DFT-r2SCAN gives Sc2LiNaTe4 (P-3m1) an electronic permittivity by r2SCAN of 8.82.
DFT-r2SCAN predicts that AlGaP12N22 (Pm) has an electronic permittivity by r2SCAN of 4.61.
DFT-r2SCAN gives cubic MoLiCsO4 an electronic permittivity by r2SCAN of 2.49. Measurements on MoLiCsO4 (F-43m) find an electronic permittivity of 2.468 (cubic, point group -43m, single crystal, prism coupling with Sellmeier fit).
DFT-r2SCAN gives Ga4SrSe7 (Pmn21) an electronic permittivity by r2SCAN of 6.27.
DFT-r2SCAN gives TaO5As (Pnma) an electronic permittivity by r2SCAN of 3.54.
DFT-r2SCAN gives AlCuTeS (Cc) an electronic permittivity by r2SCAN of 7.49.
DFT-r2SCAN predicts that HgZn2Si3As6 (Pna21) has an electronic permittivity by r2SCAN of 11.82.
DFT-r2SCAN gives AlBeNd3S7 (P63) an electronic permittivity by r2SCAN of 5.97.
DFT-r2SCAN predicts that Li4Ag5CuCd4In10S24 (P1) has an electronic permittivity by r2SCAN of 5.66.
DFT-r2SCAN predicts that GaBa3N3 (P63/m) has an electronic permittivity by r2SCAN of 6.81.
DFT-r2SCAN gives Cs3Bi7O9Te3 (P63cm) an electronic permittivity by r2SCAN of 4.22.
DFT-r2SCAN predicts that Cs2AgVTe4 (Fddd) has an electronic permittivity by r2SCAN of 7.32.
DFT-r2SCAN gives AlTe (P63/mmc) an electronic permittivity by r2SCAN of 7.53.
DFT-r2SCAN gives AlP (P63cm) an electronic permittivity by r2SCAN of 5.23. When AlP (zinc-blende, F-43m) is measured, the electronic permittivity is 7.5.
DFT-r2SCAN gives RhVO4 (Cmcm) an electronic permittivity by r2SCAN of 6.80.
DFT-r2SCAN gives Zr2Cu3LiO6 (C2/m) an electronic permittivity by r2SCAN of 5.36.